Simulation summary

- orthorhombic Pb3Sn2Si3 (Cmm2), (001) plane strained biaxially by +1%, remaining dimensions unchanged: PET-MAD-S 1.6 (machine-learned potential) strain energy 1.995 meV per atom, average in-plane stress (tensile positive) 1.009 GPa
- trigonal Pb2MnSc3 (P-3m1): PBEsol+SOC magnetic moment 0.36 μB/atom
- W2Nb (Cmmm): GGA-PBEsol electron-phonon coupling parameter 0.204, electron mean free path λ (300 K) 22.36 nm
- 1T-SnSe2 (P-3m1), +2% uniaxial strain along [0001]: r2SCAN+rVV10 cell volume per atom 26.8 Å^3/atom; vs measured: unstrained SnSe2 (P-3m1): volume 25.64 Å³/atom (diffraction)